First-principles data

Measurements on InP (F-43m) find a band gap of 1.34 eV (zinc blende, 300 K). HSE06 hybrid DFT predicts that ZB InP has a theoretical energy gap of 1.42 eV. r2SCAN meta-GGA gives Ca₂HgTh₃N₄ (calcium mercury thorium nitride) [R3̄m] an enthalpy of formation of -1.39 eV atom⁻¹. HSE06 hybrid DFT gives KLaF₄ (potassium lanthanum fluoride) [P4/mmm] a theoretical energy gap of 9.00 eV. DFT (PBE) predicts that the (100) surface of B2 ScZn [Pm-3m] has a γ_surf of 1.45 J/m^2. r2SCAN meta-GGA predicts that Ru: the Ru(0001) surface with 1 B and 2 C added, structure 954736 has an energy relative to the starting structure of -1.46 eV. r2SCAN meta-GGA predicts that La3Ni4Si4 [Immm] has a cell volume per atom of 18.5 A^3/atom. r2SCAN meta-GGA gives Tl2ZnF4 [C2/m] a density ρ of 8.01 g/cm³ and a cohesive energy (E_coh) of 3.48 eV atom⁻¹. r2SCAN+rVV10 predicts that Th₂COSe [P3m1] has a net magnetization of 0.00 μ_B/atom. VASP (PBE, initial state) predicts that the H₂N-Si(O)-CH₂-Si-H dimer configuration has a ΔE_B(Si 2p) of the right atom of -0.02 eV. HSE06+D3 predicts that HgS₂O₇ [P2₁/c] has a theoretical energy gap of 4.55 eV. r2SCAN meta-GGA gives HfZrO2 [P-6] a density ρ of 9.93 g/cm³, a formation energy ΔE_cp relative to the most competing phases of 48 meV atom⁻¹ and a cohesive energy (E_coh) of 7.27 eV atom⁻¹. HSE (33% exact exchange) defect energies in mass action predicts that ZnTe, doped with 10^20.2 cm⁻³ As, grown at 1000 °C with anion share 0.23 and 10^−1 bar of hydrogen, annealed at 500 °C has a log10 of the hole concentration in cm⁻³ of 20.02. DFT (PBE) gives the (001) surface of BaYPb [Pnma] a workfunction of 2.54 eV. Experimentally, ZnInGaO4 (R-3m) has a band gap of 3.27 eV (powder, optical gap). G₀W₀@r2SCAN predicts that ZnInGaO4 [R3m] has a minimum direct gap from r²SCAN-based G₀W₀ of 3.48 eV and a minimum direct gap minus fundamental gap from G0W0 on top of r2SCAN of 0.00 eV. VASP (PBEsol with hybrid band edges) gives GeO2, doped with 10^18.5 cm⁻³ Ga, grown at 1100 °C with anion share 1 and 10^0 bar of hydrogen, annealed at 1025 °C (remark: hydrogen from H2 or its compound with the anion, whichever gives it the lower chemical potential) a thermal ionisation energy of the acceptor of 0.178 eV. r2SCAN+rVV10 gives Th₂PaO₅Te [P4/nmm] (remark: the magnetic order is undecided) a largest atomic magnetic moment of 0.73 μB, a magnetization of 0.08 T, an abs((N_↑ − N_↓)/(N_↑ + N_↓)) at E_F of 100 % and an energy of the lowest non-ferromagnetic order relative to the ferromagnetic state of 0.0 meV per magnetic atom.